Calculated properties

- CaThI6 (R-3), neutral Ca on the Th site, 32-atom supercell: r²SCAN average outward breathing displacement of the defect's nearest neighbours 0.050 angstrom, largest host-atom relaxation distance 0.101 angstrom
- Pt4Ni3Sn (100) (I4/mmm), 3.9 Å thick film: r²SCAN electronic DOS in a window of about ±0.2 eV centered on the Fermi energy 0.751 states/eV per atom, near-EF spin polarization -47.25 %, largest local spin magnetic moment μ_spin 1.122 Bohr magnetons
- UAuSn (11-20) (P6_3/mmc), 10.0 Å thick film: r²SCAN surface energy per unit area 0.87 J m⁻²
- NiAs-type MgTe (P6_3/mmc), Ta substituting for Mg, substituted fraction x = 1/36: HSE06 calculated widest band gap in the vicinity of the Fermi level 0.600 eV, net spin magnetisation per cell 3 Bohr magnetons, largest local spin magnetic moment μ_spin 1.965 Bohr magnetons; vs experimental value: undoped MgTe (phase not stated): band gap = 3.49 eV
- Rh3Pt5 (I4/mmm), Zn substituting for Pt (next to 8 Pt and 4 Rh), 20% Zn: PBEsol+DMFT largest lasting magnetic moment of any d shell in the paramagnetic regime 0.143 Bohr magnetons, highest instantaneous on-site magnetic moment of the d electrons 1.302 Bohr magnetons
- Ta3NbRu4 (I4/mmm): MACE-MPA-0 (machine-learned potential) cell volume per atom 16.0 Å³/atom
- Al6P3AsSb2 (P3m1), Hg substituting for Al (site 4 of 6), substituted fraction x = 1/18: PET-OMat-S (machine-learned potential) ΔE_sub 1.08 eV
- CaY2Te3 (010) (Immm), 6.1 Å thick film: PBEsol surface energy per unit area 0.38 J m⁻²
- PdAuAgIn2 (P3m1): HISS calculated VBM–CBM gap 0.00 eV
- ZnSb2 (001) (P4_32_12), 10.5 Å thick film: r²SCAN ionisation energy 4.61 eV
- B3NPAs (Cm), neutral N on the As site, 24-atom supercell, referenced to the pure elements: r²SCAN energy of formation -0.51 eV
- Zr3AuN (Pm-3m): r²SCAN isotropic Poisson ratio (VRH) 0.292, longitudinal sound velocity vl (polycrystalline) 5.516 km/s, speed of sound (shear waves, polycrystal) 2.988 km/s, ΘD (elastic) 381.8 K
- LaY3Sc4O12 (Pm): r²SCAN calculated widest band gap in the vicinity of the Fermi level 4.844 eV, calculated E_LUMO − E_HOMO 4.844 eV
- CdZnSeTe (Cc): PBEsol calculated min. direct gap 0.743 eV
- Ga2Al3N5 (R3m), neutral missing N atom (site 3 of 5), 40-atom supercell: MVS calculated widest band gap in the vicinity of the Fermi level 2.493 eV, calculated E_LUMO − E_HOMO 0.000 eV; vs experimental value: Al0.6Ga0.4N (alloy, wurtzite, P63mc): band gap = 4.72 eV (film, 295 K, optical transmission)
- Sc6Sn2O (P-3m1), (0001) surface, 15.3 Å film: r²SCAN ⟨dNN⟩ 2.426 angstrom, film thickness (nucleus to nucleus) 13.01 angstrom, shortest interatomic distance 2.208 angstrom
- Sc4AlN3 (P6_3/mmc): BEEF-vdW electronic DOS in a window of about ±0.4 eV centered on the Fermi energy 0.268 states/eV per atom
- HfTi3VN5 (Cm), neutral O interstitial, 30-atom cell: r²SCAN+D3(BJ) electronic DOS in a window of about ±0.4 eV centered on the Fermi energy 0.377 states/eV per atom
- Sc5ZrP6 (010) (C2/m), 16.7 Å thick film: HSE06 vacuum work function 3.80 eV
- TaVO5 (Pmc2_1), neutral vanadium on the Ta site, 28-atom supercell, referenced to the pure elements: r²SCAN (remark: doubtful: it includes the strain energy of another functional's geometry) energy of formation 1.74 eV
- SrLaCoH6 (F-43m), neutral missing Co atom, 36-atom supercell: r²SCAN-L electronic DOS in a window of about ±0.4 eV centered on the Fermi energy 0.143 states/eV per atom, near-EF spin polarization 64.25 %, largest local spin magnetic moment μ_spin 1.007 Bohr magnetons
- infinite-layer SrCuO2 (P4/mmm), Si substituting for Cu, 12.5% Si: MVS electronic DOS in a window of about ±0.4 eV centered on the Fermi energy 0.319 states/eV per atom
- LaNiAs2 (P4/nmm), (100) surface, 7.9 Å film: mBEEF electronic DOS in a window of about ±0.2 eV centered on the Fermi energy 0.708 states/eV per atom
- Hg6SSe5 (Cm), neutral missing Se atom (site 4 of 5), 24-atom supercell, referenced to the pure elements: HSE06 (remark: doubtful: it includes the strain energy of another functional's geometry) energy of formation 1.31 eV